First-principles data

## CuPt-ordered InGaP2 in R3m
GFN1-xTB (tight binding) results
remark: without LO-TO splitting
highest optical phonon frequency at Γ: 344 cm-1
experiment: InGaP2 (alloy, F-43m): highest zone-centre phonon 372 cm⁻¹ (infrared transmission)

## Sn2SiGeO8 in Cmmm, at p = 8 GPa
r2SCAN results
m_e*: 0.27 mₑ